r2SCAN+rVV10 gives Cd2OS (Pnma) (remark: doubtful: it relaxed to a cell whose proportions differ from the given one's by over 8%) a mean atomic volume of 18 A^3/atom.
DFT (r2SCAN) predicts that ordered Cd0.8Mg0.2S0.2Te0.8 (R3m) has a mean atomic volume of 33 A^3/atom.
DFT (PBEsol) predicts that Ag4Al (Immm) (at 5 GPa) has a mean atomic volume of 16 A^3/atom.
DFT (r2SCAN) predicts that Ag3InSb2 (I4/mmm) has a mean atomic volume of 24 A^3/atom.
r2SCAN+rVV10 gives Ru4Zn3NiP4 (P-43m) a mean atomic volume of 14 A^3/atom.
r2SCAN+D3(BJ) gives LaBiRuAlO6 (R3) (external pressure of 12 GPa) a mean atomic volume of 11 A^3/atom.
DFT (r2SCAN) gives Ta3AsP2 (Fdd2) a mean atomic volume of 16 A^3/atom.
DFT (PBEsol) gives Mg5CdS3Se3 (Pmm2) a mean atomic volume of 19 A^3/atom.
hybrid DFT (HSE06) predicts that Cd3HgSn4S4 (Cm) (+1% uniaxial strain along [001]) has a mean atomic volume of 26 A^3/atom.
DFT (PBEsol) predicts that ZnN6 (C2) has a mean atomic volume of 14 A^3/atom.
DFT (r2SCAN) gives Nb2O5 (Fdd2) (remark: doubtful: it relaxed to a cell whose proportions differ from the given one's by over 8%) a mean atomic volume of 23 A^3/atom. When Nb2O5 (C2/c) is measured, the volume is 11.91 Å³/atom (diffraction).
DFT (PBEsol) gives stannite Cu2ZnSiTe4 a mean atomic volume of 26 A^3/atom.
DFT (PBEsol) predicts that Na2LiTaS4 (P-42m) (-1% uniaxial strain along [100]) has a mean atomic volume of 35 A^3/atom.
DFT (PBEsol) predicts that BaTa2O6 (P4/mmm) has a mean atomic volume of 14 A^3/atom.
PBEsol+D3 gives Sr2AuAs (Fm-3m) a mean atomic volume of 26 A^3/atom.
MS0 predicts that gamma-CuBr (F-43m) (at 1.5 GPa) has a mean atomic volume of 22 A^3/atom. Experiment gives CuBr (F-43m) at ambient pressure a volume of 23.03 Å³/atom (diffraction).